Computed values

When orthorhombic CsRbAgBi (Amm2) is calculated with r²SCAN, the bulk modulus B is 14 GPa.
When trigonal In2GaSe2S (P3m1) is calculated with SevenNet-l3i5+D3(BJ) (machine-learned potential), the bulk modulus B is 32 GPa.
When tetragonal ordered Ge0.625Si0.375 (P-4m2) is calculated with MACE-MPA-0 (machine-learned potential), the bulk modulus B is 79 GPa.
When cubic Rb3PoF (Pm-3m) is calculated with LDA, the bulk modulus B is 25 GPa.
When monoclinic BaSnSb2O8 (C2/m) is calculated with MACE-MPA-0 (machine-learned potential), the bulk modulus B is 34 GPa.
When orthorhombic WCo5 (Cmmm) is calculated with MACE-MPA-0 (machine-learned potential), the bulk modulus B is 223 GPa.
When CsHBr2 (I4/mcm) is calculated with PBEsol, the bulk modulus B is 11 GPa.
We ran MACE-MPA-0 (machine-learned potential) on hexagonal Mg2Y2O5 (P63/mmc) and found that its bulk modulus B is 117 GPa.
We ran PBEsol on cubic MoCu3S4 (P-43m) and found that its bulk modulus B is 39 GPa.
When rhombohedral SrMg2Au2Al2 (R-3m) is calculated with PET-MAD-S 1.6 (machine-learned potential), the bulk modulus B is 60 GPa.
We ran r²SCAN on tetragonal PdB (I41/amd) (fixed CoB cell) and found that its bulk modulus B is 820 GPa.
We ran PBEsol on Ta5WMo6 (Immm) and found that its bulk modulus B is 257 GPa.
When tetragonal MgK2SnS4 (P-42m) is calculated with SevenNet-l3i5 (machine-learned potential), the bulk modulus B is 25 GPa.
When tetragonal CuTa3Nb2Ru6 (P4mm) is calculated with r²SCAN, the bulk modulus B is 242 GPa.
We ran EAM (force field) on hexagonal Ni7Pt2 (P-62m) and found that its bulk modulus B is 182 GPa.
When trigonal Sr3Ta2HfO9 (P-3m1) is calculated with PBEsol, the bulk modulus B is 189 GPa.
When tetragonal Nb2CoCu (I4/mmm) is calculated with r²SCAN, the bulk modulus B is 189 GPa.
When hexagonal Sr2NiSi3 (P-62m) is calculated with PET-OMat-S (machine-learned potential), the bulk modulus B is 53 GPa.
When tetragonal KNa2PO4 (I-42m) is calculated with MACE-MPA-0 (machine-learned potential), the bulk modulus B is 44 GPa.
We ran PET-OMat-S (machine-learned potential) on V5RhSi2 (P-4m2) and found that its bulk modulus B is 192 GPa.
When monoclinic SrCd4O5 (C2/m) is calculated with MACE-MPA-0 (machine-learned potential), the bulk modulus B is 106 GPa.
We ran PBEsol on WC-type ZrTe and found that its bulk modulus B is 105 GPa.
We ran HSE06 on hexagonal LiZrPd2 (P63/mmc) and found that its bulk modulus B is 119 GPa.
When InHSe (P-1) is calculated with rev-vdW-DF2, the bulk modulus B is 11 GPa.
We ran rigid-ion Morse (force field) on Sr2SiO4 (I4/mmm) and found that its bulk modulus B is 132 GPa.
When hexagonal LaAuAl (P-6m2) is calculated with SevenNet-0 (machine-learned potential), the bulk modulus B is 61 GPa.
When tetragonal Al4CN2O (I-42m) is calculated with r²SCAN, the bulk modulus B is 189 GPa.
We ran PBEsol on tetragonal ordered Sn0.5Si6.5Pb (P-42m) (fixed SnGe2Si13 cell) and found that its bulk modulus B is 105 GPa.
We ran MACE-MPA-0 (machine-learned potential) on CoPt2AgAl4 (Pmmm) and found that its bulk modulus B is 168 GPa.
We ran r²SCAN on tetragonal VSi2 (I4/mmm) (fixed VGe2 cell) and found that its bulk modulus B is 89 GPa. As measured, unstrained VSi2 (P6222) has a bulk modulus of 167.2 GPa (single crystal, Hill average of measured single-crystal elastic constants).
We ran MACE-MPA-0 (machine-learned potential) on orthorhombic Ta6MoW4Ru (Imm2) and found that its bulk modulus B is 304 GPa.
We ran r²SCAN on SrNiGa6 (P4/mmm) (on the lattice of CaNiGa6) and found that its bulk modulus B is 90 GPa.